First-principles data

M05 gives rhombohedral BeMg3S2Se2 (space group R3m, #160) (-1.5% biaxial strain in the (10-10) plane) a calculated band gap of 4.85 eV. PBEsol predicts that tetragonal Ba2CuNi3P8 (space group P-4m2, #115) (-3.6% uniaxial strain along [110]) has a density of states within about 0.4 eV of the Fermi level of 0.322 states/eV per atom, an energy relative to the unstrained cell of 7.910 meV/atom and a uniaxial stress, positive in tension of -4.005 GPa. LDA gives stannite-type copper manganese tin sulfide (+1% uniaxial strain along [001]) a magnetic moment of 0.60 μB per atom. Experiment gives unstrained Cu2MnSnS4 (I-42m) a saturation moment per atom of 0.5875 μB (in a saturating field, 1.4 K, vibrating-sample magnetometry). M06-SX gives tetragonal ordered Hf0.75Zr0.25O2 (space group P-42m, #111) a calculated smallest direct gap of 6.801 eV. optPBE-vdW predicts that fcc indium has a density of states within about 0.2 eV of the Fermi level of 0.449 states/eV per atom, a mean Fermi velocity of 13.91 10⁵ m/s and an energy relative to the I4/mmm structure of -0.54 meV/atom. rev-vdW-DF2 gives AgZn5 (space group Cmmm) a density of states within about 0.2 eV of the Fermi level of 0.296 states/eV per atom. r²SCAN predicts that tetragonal Nb2Co2GaAs (space group I-42d, #122) has a formation energy of -0.52 eV per atom. SOGGA gives trigonal CoAuAgSn2 (space group P3m1, #156) (spins ferromagnetic) a magnetic moment of 0.00 μB per atom.